## Co5Cu3 [P-6m2], -2.4% biaxial strain in the (0001) plane
DFT-PBE results
electronic DOS in a window of about ±0.2 eV centered on the Fermi energy: 0.802 states/eV per atom
spin polarization near the Fermi level: -59.98 %
maximum atom-resolved spin moment: 1.703 μ_B
mean biaxial stress (tension positive): -10.84 GPa

## AgCuIn$_{4}$ [I422], -3% biaxial strain parallel to (110), zero out-of-plane strain
DFT-PBEsol results
electronic DOS in a window of about ±0.2 eV centered on the Fermi energy: 0.345 states/eV per atom
mean biaxial stress (tension positive): -5.735 GPa

## TaW$_{2}$ [Fmmm], +0.75% [010] uniaxial strain
DFT-PBEsol results
electronic DOS in a window of about ±0.2 eV centered on the Fermi energy: 0.461 states/eV per atom
average band velocity magnitude at E$_{F}$: 7.544 10⁵ m/s

## ScCd$_{2}$ [Fd$\bar{3}$m], keeping the ScAl$_{2}$ lattice
RPBE results
electronic DOS in a window of about ±0.2 eV centered on the Fermi energy: 1.067 states/eV per atom

## MoAg [Cmmm], +2% biaxial strain in the (100) plane, other dimensions held
DFT (r2SCAN) results
electronic DOS in a window of about ±0.2 eV centered on the Fermi energy: 0.725 states/eV per atom
average band velocity magnitude at E$_{F}$: 5.442 10⁵ m/s
energy difference ΔE with respect to the unstrained lattice: 13.34 meV/atom
mean biaxial stress (tension positive): 6.448 GPa

## ScWAs2 [P-6m2], at 7.5 GPa
LAK results
electronic DOS in a window of about ±0.2 eV centered on the Fermi energy: 0.596 states/eV per atom

## ordered Na$_{0.5}$Li$_{0.5}$Pd$_{3}$ [C2/m], +2% biaxial strain parallel to (001)
DFT (LDA) results
electronic DOS in a window of about ±0.2 eV centered on the Fermi energy: 1.123 states/eV per atom

## platinum
DFT-PBE results
electronic DOS in a window of about ±0.2 eV centered on the Fermi energy: 1.901 states/eV per atom
average band velocity magnitude at E$_{F}$: 4.074 10⁵ m/s
isotropic shear modulus μ (Hill approximation): 54.67 GPa
Young's modulus E in the Hill approximation: 152.9 GPa
c$_{11}$: 308.0 GPa
c$_{12}$: 221.1 GPa
measured: shear modulus 63.7 GPa (single crystal, 300 K, inelastic X-ray scattering), Young's modulus 171 GPa (fcc, 293 K, static), C11 346.7 GPa (cubic, single crystal), C12 251 GPa (cubic, single crystal, 298 K)

## beta-FeB [Pnma]
MS2 results
electronic DOS in a window of about ±0.2 eV centered on the Fermi energy: 0.576 states/eV per atom
spin polarization near the Fermi level: -56.50 %
maximum atom-resolved spin moment: 1.257 μ_B
measured: ordered moment 1.1 μB (for Fe, 4 K, magnetisation)

## aluminum monophosphide [P$\bar{6}$m2]
DFT-PBEsol results
electronic DOS in a window of about ±0.2 eV centered on the Fermi energy: 0.316 states/eV per atom
average band velocity magnitude at E$_{F}$: 11.45 10⁵ m/s
E − E$_{ZB}$: 404.6 meV/atom

## hcp zinc metal, at a pressure of 2 GPa
PBE+D3(BJ) results
electronic DOS in a window of about ±0.2 eV centered on the Fermi energy: 0.177 states/eV per atom
average band velocity magnitude at E$_{F}$: 14.53 10⁵ m/s

## B11 ZrAg [P4/nmm]
optB88-vdW results
electronic DOS in a window of about ±0.2 eV centered on the Fermi energy: 0.559 states/eV per atom
average band velocity magnitude at E$_{F}$: 5.028 10⁵ m/s

## Na$_{2}$Au$_{2}$PbGe [Cm], +1.5% biaxial strain parallel to (001)
DFT-PBE results
electronic DOS in a window of about ±0.2 eV centered on the Fermi energy: 0.282 states/eV per atom
energy difference ΔE with respect to the unstrained lattice: 1.917 meV/atom
mean biaxial stress (tension positive): 0.822 GPa

## NaCl-type gadolinium(III) nitride, -4.5% biaxial strain parallel to (001)
DFT-PBEsol results
electronic DOS in a window of about ±0.2 eV centered on the Fermi energy: 0.094 states/eV per atom
spin polarization near the Fermi level: 46.29 %
maximum atom-resolved spin moment: 6.801 μ_B
energy difference ΔE with respect to the unstrained lattice: 81.57 meV/atom
mean biaxial stress (tension positive): -21.44 GPa
measured: GdN (Fm-3m): ordered moment 7 μB (film, 79.4 nm, for Gd, SQUID saturation magnetisation)

## LiAu2CuSe2 [P-6m2]
DFT-PBE results
remark: doubtful
electronic DOS in a window of about ±0.2 eV centered on the Fermi energy: 0.170 states/eV per atom

## GeVCSn [R3m], at a pressure of 4 GPa
DFT (LDA) results
electronic DOS in a window of about ±0.2 eV centered on the Fermi energy: 0.577 states/eV per atom
average band velocity magnitude at E$_{F}$: 5.250 10⁵ m/s